Computed values

Compound, Symmetry, System, Method, Remark, Result, experiment
FeO (iron monoxide), "P42/mmc, no. 131", -, DFT-PBEsol, not the ground state, atomic volume 9.7 Å³/atom, "FeO (R-3m): volume 10.07 Å³/atom (8 K, diffraction)"
CdZnNCl, R3m, "(11-20) surface, 3.5 Å film", MACE-MPA-0 (machine-learned potential), -, surface energy σ 0.35 J/m², -
In2AlAs2Sb, "Imm2, no. 44", "(010) face, film thickness 8.7 Å", DFT-PBEsol, -, surface energy σ 0.57 J/m², -
ordered ZrMo0.5W0.5O5, "Cm, no. 8", "substitutional N impurity at the O site (NO) (site 7 of 8), N doping level: 10%", DFT-r2SCAN, -, net μ_spin per cell 1 μB; maximum local spin moment 0.490 μB, -
MgHfRe2Fe2, Pm, -, AM05, -, total magnetic moment per atom 0.29 μ_B/atom, -
cubic SrF2, Fm-3m, "(111) surface, 10.2 Å film", DFT-PBE, -, ionization potential (IP) 7.66 eV, "SrF2 (Fm-3m): ionisation energy 10.96 eV (printed as work function, Fermi energy plus half the gap)"
SnSi3Ge4, R3m, -, DFT-PBEsol, -, density of states within about 0.4 eV of the Fermi energy 0.082 states/eV per atom, -
As4P3I3, Cm, "sheet, 1 layer", PBE+D3(BJ), -, density of states within about 0.2 eV of the Fermi energy 0.377 states/eV per atom, -
ordered Sc0.5In0.5N, "R-3m, no. 166", "substitutional Hf impurity at the Sc site (HfSc), site fraction 1/7", DFT-r2SCAN, doubtful: it includes the strain energy of another functional's geometry, ΔE_sub 1.13 eV, -
Si3As4, "P-43m, no. 215", "neutral Si vacancy (VSi), 28-atom supercell", DFT-HSE06, -, calculated widest gap in the density of states around EF 0.864 eV; calculated ε(lowest unoccupied) − ε(highest occupied) 0.864 eV, -
CaFeOS, "P63mc, no. 186", "substitutional N impurity at the O site (NO), site fraction 1/8", DFT-PBEsol, not the ground state; doubtful, a-axis length 3.728 Å; unit-cell edge length c 10.74 Å; avg. dopant–NN distance 1.714 Å; lattice volume change on a per-atom basis -1.210 %, -
ordered Sb2Se1.5Te1.5, "C2/m, no. 12", "(010) face, film thickness 4.1 Å", DFT-PBEsol, -, EA 3.75 eV, -
Ga4Te2SeS, Cm, -, PET-OMat-S+D3(BJ) (machine-learned potential), -, atomic volume 26.4 Å³/atom, -
ordered Cd0.5Hg0.5Te, "P3m1, no. 156", -, PET-OMat-S (machine-learned potential), -, atomic volume 36.7 Å³/atom, -
rhombohedral bismuth iron oxide, "R3c, no. 161", "substitutional Zr impurity at the Bi site (ZrBi), site fraction 1/6", DFT-PBEsol, -, a-axis length 5.506 Å; unit-cell edge length c 13.70 Å; average distance from the impurity site to the 6 nearest atoms 2.133 Å; lattice volume change on a per-atom basis -0.960 %, -
Ti3MoN2, "Imm2, no. 44", -, DFT (LDA), -, density of states within about 0.2 eV of the Fermi energy 0.662 states/eV per atom, -